Computed values

Task: estimate the rev-vdW-DF2 result for ScPd4CuGa2 in No. 123.
Answer: calculated band-gap energy 0.0 eV

Task: estimate the DFT-HSE06 result for RbNaAg2Se2 in No. 164 (constrained to the KNaAg2Se2 lattice).
Answer: calculated band-gap energy 1.0 eV

Task: estimate the DFT-HSE06 result for Ba2AgCu in No. 160 (biaxial ε_∥ = -1%, (11-20) plane).
Answer: calculated band-gap energy 0.0 eV

Task: estimate the DFT-HSE06 result for BaGeAs2O8 in No. 12.
Answer: calculated band-gap energy 5.1 eV

Task: estimate the PBE0 result for InGaAlAs3 in Cc (on the lattice of InGaAlP3).
Answer: calculated band-gap energy 2.6 eV

Task: estimate the DFT-HSE06 result for VO3 in R-3m.
Answer: calculated band-gap energy 0.0 eV

Q: What does vdW-DF2 give for Hf2TiSe6 in No. 148?
A: The calculated band-gap energy is 0.3 eV.

Q: What does DFT-HSE06 give for Cu2CdSnSe3Te in No. 8 (-1.5% (010) biaxial strain, out-of-plane dimension fixed)?
A: The calculated band-gap energy is 0.7 eV.

Task: estimate the HSE06+D3 result for NOIF4 in No. 108 (at p = 3 GPa).
Answer: calculated band-gap energy 2.2 eV

Task: estimate the DFT-HSE06 result for Mg2AsN3 in No. 36 (constrained to the Mg2SbN3 lattice).
Answer: calculated band-gap energy 3.2 eV

Task: estimate the DFT-PBEsol result for Zr3C2P in No. 194.
Answer: calculated band-gap energy 0.0 eV

Q: What does DFT (LDA) give for GaAl3N4 in C2/m?
A: The calculated band-gap energy is 3.1 eV.
Measurements on Al0.75Ga0.25N (alloy, wurtzite, P63mc) find a band gap of 5.25 eV (film, 300 K, deep-UV photoluminescence).

Task: estimate the DFT-HSE06 result for InGa5Bi6 in No. 156 (biaxial ε_∥ = -3%, (0001) plane).
Answer: calculated band-gap energy 0.0 eV

Q: What does DFT-HSE06 give for Cd3ZnO4 in No. 6 (applied [001]–[010] shear of +5.4%)?
A: The calculated band-gap energy is 1.1 eV.
As measured, unstrained Cd3ZnO4 (alloy, Fm-3m) has an optical gap of 2.8 eV.

Q: What does DFT-HSE06 give for Al4P3N in Pm-3m?
A: The calculated band-gap energy is 0.0 eV.

Task: estimate the PBE0 result for NiSe6Br2 in No. 2.
Answer: calculated band-gap energy 2.5 eV

Q: What does DFT-HSE06 give for ZrIr2Zn in Fm-3m (on the lattice of ZrCu2Zn)?
A: The calculated band-gap energy is 0.0 eV.

Task: estimate the DFT-HSE06 result for InYO2 in No. 166.
Answer: calculated band-gap energy 0.0 eV

Q: What does DFT-PBEsol give for In2AlGaSe4 in No. 121 (constrained to the In2AlGaTe4 lattice) (remark: doubtful: the gap is so narrow that the bands may be crossed or inverted)?
A: The calculated band-gap energy is 0.1 eV.

Task: estimate the r2SCAN0 result for Ba2MgS2BrCl in No. 107.
Answer: calculated band-gap energy 4.5 eV

Task: estimate the mBEEF result for MgPtPdSi in No. 47.
Answer: calculated band-gap energy 0.0 eV

Task: estimate the evGW0@r2SCAN result for Zn2ScGa3O8 in No. 166 (constrained to the Zn2AlGa3O8 lattice).
Answer: calculated band-gap energy 5.4 eV

Q: What does DFT-HSE06 give for Ag2ZnSiO4 in No. 7 (biaxial ε_∥ = -1.5%, (001) plane)?
A: The calculated band-gap energy is 2.2 eV.

Task: estimate the DFT-PBEsol result for LiRbS in No. 131.
Answer: calculated band-gap energy 1.5 eV